rhombohedral intermetallic Mg<sub>3</sub>VRh<sub>4</sub> [#166] by r2SCAN -> resistivity from phonons at 300 K (in the basal plane) 16.00 μΩ cm, resistivity from phonons at 300 K (along c) 21.94 μΩ cm, electron-phonon coupling constant λ 0.215, electrons' mean free path at 300 K 9.311 nm
tetragonal intermetallic SrMgZnAl<sub>2</sub> [#119] by r2SCAN -> resistivity from phonons at 300 K (in the basal plane) 16.62 μΩ cm, resistivity from phonons at 300 K (along c) 11.97 μΩ cm, electron-phonon coupling constant λ 0.367, electrons' mean free path at 300 K 10.09 nm
tetragonal CuZrP<sub>2</sub> (copper zirconium phosphide) [#129] by r2SCAN -> resistivity from phonons at 300 K (in the basal plane) 21.87 μΩ cm, resistivity from phonons at 300 K (along c) 74.59 μΩ cm, electron-phonon coupling constant λ 0.562, electrons' mean free path at 300 K 5.281 nm
hexagonal intermetallic LaIr<sub>3</sub>Ni<sub>2</sub> [#191] by r2SCAN -> resistivity from phonons at 300 K (in the basal plane) 23.76 μΩ cm, resistivity from phonons at 300 K (along c) 26.48 μΩ cm, electron-phonon coupling constant λ 0.479, electrons' mean free path at 300 K 4.232 nm
hexagonal ZrW<sub>2</sub>AlC<sub>2</sub> (zirconium tungsten aluminum carbide) [#194] by r2SCAN -> resistivity from phonons at 300 K (in the basal plane) 73.04 μΩ cm, resistivity from phonons at 300 K (along c) 135.9 μΩ cm, electron-phonon coupling constant λ 0.955, electrons' mean free path at 300 K 1.836 nm
tetragonal YZrAs (yttrium zirconium arsenide) [#129] by r2SCAN -> resistivity from phonons at 300 K (in the basal plane) 32.70 μΩ cm, resistivity from phonons at 300 K (along c) 151.3 μΩ cm, electron-phonon coupling constant λ 0.440, electrons' mean free path at 300 K 3.628 nm
AlB2-type TiB2 [P6/mmm] by r2SCAN -> resistivity from phonons at 300 K (in the basal plane) 6.306 μΩ cm, resistivity from phonons at 300 K (along c) 7.960 μΩ cm, electron-phonon coupling constant λ 0.119, electrons' mean free path at 300 K 37.01 nm; vs measured: resistivity 9 μΩ cm (298 K), resistivity 6.5 μΩ cm (single crystal, along c, 293 K)
tetragonal intermetallic MgTaNi<sub>2</sub> [#123] by r2SCAN -> resistivity from phonons at 300 K (in the basal plane) 17.44 μΩ cm, resistivity from phonons at 300 K (along c) 17.00 μΩ cm, electron-phonon coupling constant λ 0.319, electrons' mean free path at 300 K 9.457 nm
tetragonal Sc<sub>4</sub>PS<sub>4</sub> [#87] by r2SCAN -> resistivity from phonons at 300 K (in the basal plane) 33.62 μΩ cm, resistivity from phonons at 300 K (along c) 34.58 μΩ cm, electron-phonon coupling constant λ 0.248, electrons' mean free path at 300 K 8.693 nm
trigonal Mg<sub>3</sub>Pt<sub>2</sub>ZnSi<sub>2</sub> (magnesium platinum zinc silicide) [#156] by r2SCAN -> resistivity from phonons at 300 K (in the basal plane) 13.91 μΩ cm, electron-phonon coupling constant λ 0.681, electrons' mean free path at 300 K 10.45 nm
tetragonal Co<sub>2</sub>LaGeSi [#107] by r2SCAN -> resistivity from phonons at 300 K (in the basal plane) 28.87 μΩ cm, resistivity from phonons at 300 K (along c) 11.91 μΩ cm, electron-phonon coupling constant λ 0.239, electrons' mean free path at 300 K 8.179 nm
MoGeSi [P4/mmm] by r2SCAN (remark: doubtful) -> resistivity from phonons at 300 K (in the basal plane) 26.52 μΩ cm, resistivity from phonons at 300 K (along c) 16.71 μΩ cm, electron-phonon coupling constant λ 0.101, electrons' mean free path at 300 K 29.02 nm
tetragonal HfGaSe (hafnium gallium selenide) [#129] by r2SCAN -> resistivity from phonons at 300 K (in the basal plane) 17.75 μΩ cm, resistivity from phonons at 300 K (along c) 304.6 μΩ cm, electron-phonon coupling constant λ 0.597, electrons' mean free path at 300 K 7.287 nm
WC-type RuB by r2SCAN -> resistivity from phonons at 300 K (in the basal plane) 4.966 μΩ cm, resistivity from phonons at 300 K (along c) 18.43 μΩ cm, electron-phonon coupling constant λ 0.239, electrons' mean free path at 300 K 16.71 nm
ZrCuGe2 [P4/nmm] by PBEsol -> resistivity from phonons at 300 K (in the basal plane) 19.20 μΩ cm, resistivity from phonons at 300 K (along c) 35.35 μΩ cm, electron-phonon coupling constant λ 0.418, electrons' mean free path at 300 K 7.051 nm
tetragonal intermetallic Pt<sub>2</sub>CuZn [#123] by r2SCAN -> resistivity from phonons at 300 K (in the basal plane) 5.240 μΩ cm, resistivity from phonons at 300 K (along c) 4.146 μΩ cm, electron-phonon coupling constant λ 0.195, electrons' mean free path at 300 K 22.08 nm
tetragonal intermetallic TaRh<sub>2</sub>Ni [#123] by r2SCAN -> resistivity from phonons at 300 K (in the basal plane) 19.54 μΩ cm, resistivity from phonons at 300 K (along c) 22.23 μΩ cm, electron-phonon coupling constant λ 0.302, electrons' mean free path at 300 K 7.171 nm
hexagonal intermetallic TaNi<sub>6</sub>Zn [#187] by r2SCAN -> resistivity from phonons at 300 K (in the basal plane) 31.05 μΩ cm, resistivity from phonons at 300 K (along c) 20.08 μΩ cm, electron-phonon coupling constant λ 0.157, electrons' mean free path at 300 K 11.99 nm
tetragonal intermetallic NbZn<sub>2</sub>Mg [#123], at the lattice parameters of NbZn<sub>2</sub>Al by PBEsol -> resistivity from phonons at 300 K (in the basal plane) 11.88 μΩ cm, resistivity from phonons at 300 K (along c) 12.81 μΩ cm, electron-phonon coupling constant λ 0.172, electrons' mean free path at 300 K 13.99 nm
rhombohedral Sc<sub>2</sub>GeSe [#166] by PBEsol -> resistivity from phonons at 300 K (in the basal plane) 22.02 μΩ cm, resistivity from phonons at 300 K (along c) 25.82 μΩ cm, electron-phonon coupling constant λ 0.162, electrons' mean free path at 300 K 14.78 nm
trigonal intermetallic CuPd [#156] by PBEsol -> resistivity from phonons at 300 K (in the basal plane) 3.492 μΩ cm, resistivity from phonons at 300 K (along c) 4.604 μΩ cm, electron-phonon coupling constant λ 0.141, electrons' mean free path at 300 K 24.15 nm; vs measured: CuPd (Pm-3m): resistivity 5.48 μΩ cm (polycrystal, 295 K, resistometry)
hexagonal intermetallic ScIn<sub>2</sub> [#191] by PBEsol -> resistivity from phonons at 300 K (in the basal plane) 40.39 μΩ cm, resistivity from phonons at 300 K (along c) 22.26 μΩ cm, electron-phonon coupling constant λ 0.458, electrons' mean free path at 300 K 5.944 nm
tetragonal intermetallic BaMg<sub>2</sub>AgGa [#107], at the lattice parameters of BaMg<sub>2</sub>InGa by PBEsol -> resistivity from phonons at 300 K (in the basal plane) 58.84 μΩ cm, resistivity from phonons at 300 K (along c) 51.57 μΩ cm, electron-phonon coupling constant λ 0.846, electrons' mean free path at 300 K 3.091 nm
tetragonal intermetallic IrIn<sub>2</sub> [#123] by r2SCAN -> resistivity from phonons at 300 K (in the basal plane) 10.85 μΩ cm, resistivity from phonons at 300 K (along c) 8.388 μΩ cm, electron-phonon coupling constant λ 0.224, electrons' mean free path at 300 K 17.40 nm
tetragonal intermetallic TiNbGa<sub>6</sub> [#123], at the lattice parameters of TiNbAl<sub>6</sub> by PBEsol -> resistivity from phonons at 300 K (in the basal plane) 20.27 μΩ cm, resistivity from phonons at 300 K (along c) 24.34 μΩ cm, electron-phonon coupling constant λ 0.155, electrons' mean free path at 300 K 13.01 nm
tetragonal ZrTi<sub>4</sub>C<sub>5</sub> (zirconium titanium carbide) [#87] by r2SCAN -> resistivity from phonons at 300 K (in the basal plane) 16.33 μΩ cm, resistivity from phonons at 300 K (along c) 17.12 μΩ cm, electron-phonon coupling constant λ 0.235, electrons' mean free path at 300 K 18.00 nm
trigonal Zr<sub>4</sub>Ge<sub>2</sub>CN [#164], at the lattice parameters of Zr<sub>4</sub>Sn<sub>2</sub>CN by PBEsol -> resistivity from phonons at 300 K (in the basal plane) 37.33 μΩ cm, resistivity from phonons at 300 K (along c) 87.24 μΩ cm, electron-phonon coupling constant λ 0.848, electrons' mean free path at 300 K 3.384 nm
trigonal intermetallic PdRh<sub>2</sub> [#164] by r2SCAN -> resistivity from phonons at 300 K (in the basal plane) 8.902 μΩ cm, resistivity from phonons at 300 K (along c) 10.82 μΩ cm, electron-phonon coupling constant λ 0.441, electrons' mean free path at 300 K 5.338 nm
tetragonal LaPt<sub>3</sub>P (lanthanum platinum phosphide) [#99] by r2SCAN -> resistivity from phonons at 300 K (in the basal plane) 50.66 μΩ cm, resistivity from phonons at 300 K (along c) 37.97 μΩ cm, electron-phonon coupling constant λ 0.598, electrons' mean free path at 300 K 4.049 nm
tetragonal intermetallic ZrWIr<sub>6</sub> [#123], at the lattice parameters of TaWIr<sub>6</sub> by r2SCAN -> resistivity from phonons at 300 K (in the basal plane) 8.254 μΩ cm, resistivity from phonons at 300 K (along c) 8.162 μΩ cm, electron-phonon coupling constant λ 0.229, electrons' mean free path at 300 K 19.07 nm
Pt4GaGe [P4/mmm] by r2SCAN -> resistivity from phonons at 300 K (in the basal plane) 3.496 μΩ cm, resistivity from phonons at 300 K (along c) 3.501 μΩ cm, electron-phonon coupling constant λ 0.107, electrons' mean free path at 300 K 53.66 nm
tetragonal intermetallic RuIr<sub>2</sub>Cu [#123] by r2SCAN -> resistivity from phonons at 300 K (in the basal plane) 9.988 μΩ cm, resistivity from phonons at 300 K (along c) 13.14 μΩ cm, electron-phonon coupling constant λ 0.494, electrons' mean free path at 300 K 6.268 nm